First-principles data

| compound | symmetry | case | method | remark | result | experimental value |
|---|---|---|---|---|---|---|
| Co-Ag compound CoAg | P3m1, No. 156 | - | PBEsol | - | density 10.14 g/cm³; mean distance to the nearest neighbour 2.522 Å; lattice constant a 2.680 Å; lattice constant c 8.786 Å; mean distance from the Ag site to its 12 nearest neighbours 2.756 Å | - |
| SrSn2Te3 | P-3m1 | - | r2SCAN | - | volume 34.5 Å³ per atom | - |
| PbCO₃ | Pmmn, No. 59 | using the BaCO₃ cell parameters | HSE06 | - | calculated band gap 4.78 eV | unstrained PbCO3 (Pnma): band gap = 4.4 eV |
| Cu₂GeS₃ | Imm2, No. 44 | (100) in-plane biaxial strain of +4.5%, no out-of-plane cell relaxation | HLE17 | - | density of states within about 0.2 eV of the Fermi level 0.046 states/eV per atom | - |
| Hf-Mo-Co-Al compound Hf₂MoCo₆Al₃ | P4/mmm, No. 123 | +3.6% isotropic strain within the (001) plane | PBEsol+DMFT | - | largest lasting moment of a d shell in the paramagnet 0.624 μB; largest instantaneous moment of a d shell 1.815 μB; mass enhancement of the quasiparticles 1.679 | - |
| 2H-ScCuO₂ | P6₃/mmc, No. 194 | under uniaxial strain of -0.75% in the [0001] direction | HSE06 | - | calculated smallest direct gap 3.795 eV; energy relative to the unstrained cell 0.730 meV/atom; uniaxial stress, positive in tension -2.413 GPa | unstrained ScCuO2 (3-layer polytype, R-3m): optical gap = 3.88 eV (powder, UV-vis absorption spectra) |
| Ca₄NiSe₅ (calcium nickel selenide) | R-3m, No. 166 | - | PBEsol | - | formation energy -1.57 eV per atom | - |
| Ti-Pb compound Ti₅Pb₃ | P6₃/mcm, No. 193 | - | r2SCAN | - | density 8.945 g/cm³; mean distance to the nearest neighbour 2.780 Å; lattice constant a 8.172 Å; lattice constant c 5.527 Å; mean distance from the Pb site to its 11 nearest neighbours 2.975 Å | - |
| MgTi₂B₆ (magnesium titanium boride) | P6/mmm, No. 191 | - | PET-MAD-S 1.6 (machine-learned potential) | without LO-TO splitting | highest zone-center phonon frequency 798 cm⁻¹ | - |
| antiperovskite Ba₃SnO | Pm-3m, No. 221 | - | r2SCAN | - | formation energy -1.64 eV per atom | - |
| Mn-Fe-Al compound Mn₂FeAl₃ | P4/mmm, No. 123 | -2% isotropic strain within the (001) plane | PET-OMat-S (machine-learned potential) | - | energy relative to the unstrained cell 1.302 meV/atom; mean in-plane stress, positive in tension -0.333 GPa | - |
| spinel ZnTi₂O₄ | - | -1% isotropic strain within the (111) plane | PBEsol | - | density of states within about 0.4 eV of the Fermi level 0.545 states/eV per atom; energy relative to the unstrained cell 1.622 meV/atom; mean in-plane stress, positive in tension -2.331 GPa | - |